Simulation summary

When a freestanding sheet of RhSbS3 in P2_1/m (3L) is calculated with HISS, the theoretical Eg (direct) is 1.489 eV.
Measurements on bulk Zn2SiO4 (willemite, R-3) find a band gap of 5.4 eV. When the (101) surface of Zn2SiO4 in I-42m (4.0 Å film) is calculated with HSE, the theoretical Eg (direct) is 4.655 eV.
We ran r2SCAN+D4 on the Tl3OAt (10-10) surface in P6_3/mmc (thickness t = 12.4 Å) and found that its theoretical Eg (direct) is 1.876 eV.
When CdHg2SeO6 in P-1 is calculated with HSE, the theoretical Eg (direct) is 2.846 eV.
We ran HISS+SOC on a (100) thin film of K2CaBr4 (film thickness ~12 Å, plane indexed on the ordered lattice) and found that its theoretical Eg (direct) is 5.804 eV.
We ran HSE on the PbSn4Se5 (100) surface in C2/m (thickness t = 6.1 Å) (remark: doubtful: the cells may differ in a second way, such as a distortion that only some of them made, so their differences needn't come from the stated change) and found that its theoretical Eg (direct) is 1.138 eV.
Experimentally, bulk In2S3 (β, I41/amd) has a smallest direct gap of 2.03 eV (300 K, optical). We ran PBEsol+D3(BJ) on the (11-20) surface of In2S3 in R-3c (13.1 Å film) and found that its theoretical Eg (direct) is 0.423 eV.
When the InAl3P3Sb (11-20) surface in R3m (thickness t = 10.1 Å) is calculated with HSEsol, the theoretical Eg (direct) is 1.470 eV.
We ran HSE on BaZnSe2 in P4_2/m and found that its theoretical Eg (direct) is 2.985 eV.
When bulk InS (β, orthorhombic) is measured, the smallest direct gap is 2.58 eV. When a freestanding sheet of indium(II) sulfide (InS) in R-3m (4L) is calculated with HSE06+D3, the theoretical Eg (direct) is 1.952 eV.
We ran HSEsol on the (100) surface of BaZnOS in Pca21 (12.5 Å film) (remark: doubtful: differences from other cells or methods may come from unequal k-meshes, smearings or other settings) and found that its theoretical Eg (direct) is 3.094 eV.
We ran HSE on the Cd5S2SeTe2 (010) surface in Cm (thickness t = 4.3 Å) and found that its theoretical Eg (direct) is 2.872 eV.
We ran HSEsol on BiSbSe3 in Pmn2_1 and found that its theoretical Eg (direct) is 1.328 eV and its directionally averaged hole effective mass (harmonic mean) is 0.811 m_e.
We ran HSE on CaHSBr in P63mc and found that its theoretical Eg (direct) is 5.358 eV.
We ran HSEsol on the (100) surface of Ga5As2Sb3 in I-4m2 (6.3 Å film) and found that its theoretical Eg (direct) is 0.791 eV.
In the lab, SrZnO2 (Pnma) shows a band gap of 3.95 eV (nanostructure, optical absorption edge). When strontium zincate (SrZnO2) in R-3m is calculated with LDA, the theoretical Eg (direct) is 2.859 eV.
We ran LDA on a sheet of Re2SeTe3 in P-1 (2 layers) and found that its theoretical Eg (direct) is 1.010 eV.
We ran HISS on the In4AlPSb4 (100) surface in Imm2 (thickness t = 8.9 Å) and found that its theoretical Eg (direct) is 1.598 eV.
When ordered In0.8Al0.2N in Cm is calculated with HISS, the theoretical Eg (direct) is 1.857 eV.
We ran HSE on the (010) surface of InAlPAs in Cm (8.2 Å film) and found that its theoretical Eg (direct) is 2.282 eV.
We ran HSE on the YWN3 (010) surface in Ama2 (thickness t = 14.5 Å) and found that its theoretical Eg (direct) is 2.860 eV.
When LiYPo2 in R-3m is calculated with HSE, the theoretical Eg (direct) is 2.532 eV and the directionally averaged hole effective mass (harmonic mean) is 0.267 m_e.
We ran r²SCAN on a freestanding sheet of ordered PtSe1.4Te0.6 in Cm (2L) (remark: doubtful: the gap is so narrow that the bands may be crossed or inverted) and found that its theoretical Eg (direct) is 0.327 eV.
We ran LDA on ordered GeSe0.5Te0.5 in Pmc2_1 and found that its theoretical Eg (direct) is 0.676 eV.
When the ordered Sn0.5Ge0.5Te (010) surface in Cm (thickness t = 6.4 Å) is calculated with GGA-PBEsol, the theoretical Eg (direct) is 0.551 eV.
When the ordered Hf0.5Ti0.5S2 (100) surface in P2_1 (thickness t = 17.4 Å) is calculated with HSE, the theoretical Eg (direct) is 1.286 eV.
When the Ba3Sc2Bi4 (010) surface in C2/m (thickness t = 9.9 Å) is calculated with HSEsol (remark: doubtful: the k-mesh, or the interpolation on it, may be too coarse), the theoretical Eg (direct) is 0.885 eV.
We ran HSE on the FrZnBi (11-20) surface in P-6m2 (thickness t = 4.7 Å) and found that its theoretical Eg (direct) is 1.384 eV.
When the (010) surface of HPbOI in Pnma (6.3 Å film) is calculated with sX-LDA, the theoretical Eg (direct) is 3.378 eV.
When the (001) surface plane of cesium tetrahydridoborate (CsBH4) in F-43m (thickness t = 10.8 Å) is calculated with HLE17, the theoretical Eg (direct) is 7.067 eV.
When CdInSbSe in R3m is calculated with HSEsol, the theoretical Eg (direct) is 0.297 eV.
When a freestanding sheet of H3CdSI3 in P1 (2L) is calculated with HSE06+D3, the theoretical Eg (direct) is 3.083 eV.